Calculated properties

crystal	space group	case	lab value	method	result
tetragonal ZrTiSe4	I-4m2	-	-	PBEsol	unit-cell parameter a 5.179 Å; lattice parameter c 10.49 Å; density 5.369 g/cm^3; average distance from each atom to its closest neighbor 2.557 Å; shortest Ti–neighbor distance in the first coordination shell 2.523 Å; d_max from Ti to its first coordination shell 2.590 Å
hexagonal Co6TiSiGe5	P6mm	-0.75% uniaxial strain along [0001]	-	PBEsol	unit-cell parameter a 4.936 Å; lattice parameter c 7.559 Å; density 8.253 g/cm^3; average distance from each atom to its closest neighbor 2.395 Å; shortest Si–neighbor distance in the first coordination shell 2.502 Å; d_max from Si to its first coordination shell 2.539 Å
monoclinic W4Mo2Ir3Ag3	Pm	-2% biaxial strain in the (001) plane	-	r²SCAN	unit-cell parameter a 4.845 Å; unit-cell edge length b 4.418 Å; lattice parameter c 8.479 Å; density 16.72 g/cm^3; average distance from each atom to its closest neighbor 2.706 Å; shortest Ag–neighbor distance in the first coordination shell 2.714 Å
tetragonal BaSrO2	P4/mmm	at 12 GPa	-	PBEsol	unit-cell parameter a 3.652 Å; lattice parameter c 5.160 Å; density 6.199 g/cm^3; average distance from each atom to its closest neighbor 2.580 Å; shortest Ba–neighbor distance in the first coordination shell 2.580 Å; d_max from Ba to its first coordination shell 2.582 Å
tetragonal CdSbAlS4	I-4	at 1.5 GPa	-	PBEsol	unit-cell parameter a 5.421 Å; lattice parameter c 11.15 Å; density 3.947 g/cm^3; average distance from each atom to its closest neighbor 2.351 Å; shortest S–neighbor distance in the first coordination shell 2.260 Å; d_max from S to its first coordination shell 2.639 Å
WMoO6	Cmm2	+1% uniaxial strain along [010]	-	PBE	unit-cell parameter a 10.80 Å; unit-cell edge length b 10.93 Å; lattice parameter c 3.917 Å; density 5.396 g/cm^3; average distance from each atom to its closest neighbor 1.786 Å; shortest Mo–neighbor distance in the first coordination shell 1.742 Å
orthorhombic ScBa2Ag3O7	Pmmm	at 8 GPa	-	PBEsol	unit-cell parameter a 3.815 Å; unit-cell edge length b 4.039 Å; lattice parameter c 11.64 Å; density 6.991 g/cm^3; average distance from each atom to its closest neighbor 2.132 Å; mean radius of the first coordination shell around the silver site 2.033 Å
PbSi7C4Ge4	P3m1	-	-	PBEsol	unit-cell parameter a 3.265 Å; lattice parameter c 26.79 Å; density 4.985 g/cm^3; average distance from each atom to its closest neighbor 2.096 Å; shortest Pb–neighbor distance in the first coordination shell 3.017 Å; d_max from Pb to its first coordination shell 3.265 Å
Sn3Si	P3m1	-	-	PBEsol	unit-cell parameter a 4.408 Å; lattice parameter c 7.304 Å; density 5.191 g/cm^3; average distance from each atom to its closest neighbor 2.660 Å; shortest Si–neighbor distance in the first coordination shell 2.606 Å; d_max from Si to its first coordination shell 2.665 Å
CsCl-type CuZr	-	-2% biaxial strain in the (111) plane	unstrained CuZr (amorphous, metallic glass): density = 7.33 g/cm³; unstrained CuZr (Pm-3m): a = 3.262 Å (experimental value quoted from Pearson's handbook)	PBEsol	unit-cell parameter a 3.207 Å; density 7.804 g/cm^3; average distance from each atom to its closest neighbor 2.750 Å; shortest Cu–neighbor distance in the first coordination shell 2.750 Å; d_max from Cu to its first coordination shell 2.855 Å; strain component in the direction normal to (111) 2.236 %
rhombohedral ZrTi2Nb2N5	R3m	-	-	PBE	unit-cell parameter a 3.097 Å; lattice parameter c 38.21 Å; density 6.951 g/cm^3; average distance from each atom to its closest neighbor 2.181 Å
Pb2SbVO6	Amm2	-	-	PBE	unit-cell parameter a 7.657 Å; unit-cell edge length b 6.237 Å; density 5.848 g/cm^3; average distance from each atom to its closest neighbor 1.938 Å; shortest V–neighbor distance in the first coordination shell 1.698 Å; d_max from V to its first coordination shell 1.770 Å
ordered inverse spinel dimagnesium titanate	-	-	a = 5.977, c = 8.416 Å (powder XRD), density = 3.52 g/cm³ (tetragonal)	LDA	unit-cell parameter a 5.920 Å; lattice parameter c 8.303 Å; density 3.663 g/cm^3; average distance from each atom to its closest neighbor 1.934 Å; shortest O–neighbor distance in the first coordination shell 1.882 Å; d_max from O to its first coordination shell 2.082 Å
orthorhombic MgRu6As2P2	Amm2	+1% biaxial strain in the (001) plane	-	PBE	unit-cell parameter a 3.672 Å; unit-cell edge length b 7.133 Å; lattice parameter c 12.34 Å; density 8.657 g/cm^3; average distance from each atom to its closest neighbor 2.444 Å; shortest Mg–neighbor distance in the first coordination shell 2.829 Å
CdCu3S4	P4mm	-	-	rev-vdW-DF2	unit-cell parameter a 6.406 Å; lattice parameter c 3.725 Å; density 4.685 g/cm^3; average distance from each atom to its closest neighbor 2.352 Å
GeSi2O6	C222	-	-	PBEsol	unit-cell parameter a 5.143 Å; unit-cell edge length b 9.045 Å; lattice parameter c 5.667 Å; density 2.832 g/cm^3; average distance from each atom to its closest neighbor 1.630 Å; shortest Ge–neighbor distance in the first coordination shell 1.733 Å
trigonal Ga3As2Sb	P3m1	-	-	PBEsol	unit-cell parameter a 4.116 Å; lattice parameter c 10.09 Å; density 5.395 g/cm^3; average distance from each atom to its closest neighbor 2.481 Å
trigonal Cu6TeSe5	P3m1	+2% biaxial strain in the (0001) plane	-	PBE	unit-cell parameter a 4.122 Å; lattice parameter c 17.74 Å; density 5.751 g/cm^3; average distance from each atom to its closest neighbor 2.440 Å; shortest Cu–neighbor distance in the first coordination shell 2.391 Å; d_max from Cu to its first coordination shell 2.548 Å
trigonal WMo3S4Se4	P3m1	-	-	PBE+D3(BJ)	unit-cell parameter a 3.212 Å; lattice parameter c 24.81 Å; density 6.859 g/cm^3; average distance from each atom to its closest neighbor 2.456 Å; shortest S–neighbor distance in the first coordination shell 2.404 Å; d_max from S to its first coordination shell 2.415 Å
rhombohedral NaLiNb2O6	R3	-1.5% uniaxial strain along [0001]	-	PBE	unit-cell parameter a 5.412 Å; lattice parameter c 13.79 Å; density 4.439 g/cm^3; average distance from each atom to its closest neighbor 1.963 Å; shortest O–neighbor distance in the first coordination shell 1.887 Å; d_max from O to its first coordination shell 1.889 Å
rhombohedral La4Y2O9	R3	+0.5% biaxial strain in the (0001) plane	-	PBEsol	unit-cell parameter a 6.653 Å; lattice parameter c 17.77 Å; density 6.417 g/cm^3; average distance from each atom to its closest neighbor 2.327 Å; shortest Y–neighbor distance in the first coordination shell 2.216 Å; d_max from Y to its first coordination shell 2.239 Å
monoclinic In4AlGaSe3S3	Cm	-2% biaxial strain in the (001) plane	-	PBE+D3(BJ)	unit-cell parameter a 11.06 Å; unit-cell edge length b 3.824 Å; lattice parameter c 14.39 Å; density 5.184 g/cm^3; average distance from each atom to its closest neighbor 2.528 Å; shortest Se–neighbor distance in the first coordination shell 2.636 Å
MnP-type PdSi	Pnma	-0.75% biaxial strain in the (001) plane	PdSi (Pnma): a = 5.617, b = 3.391, c = 6.153 Å (diffraction, on the paper's own axes); unstrained PdSi (MnP type, Pnma): density = 7.76 g/cm³	PBE	unit-cell parameter a 5.574 Å; unit-cell edge length b 3.447 Å; lattice parameter c 6.220 Å; density 7.476 g/cm^3; average distance from each atom to its closest neighbor 2.451 Å; shortest Pd–neighbor distance in the first coordination shell 2.451 Å
trigonal Hf2MoCN2	P3m1	-0.5% biaxial strain in the (0001) plane	-	PBEsol	unit-cell parameter a 3.156 Å; lattice parameter c 7.692 Å; density 12.34 g/cm^3; average distance from each atom to its closest neighbor 2.179 Å; shortest N–neighbor distance in the first coordination shell 2.150 Å; d_max from N to its first coordination shell 2.307 Å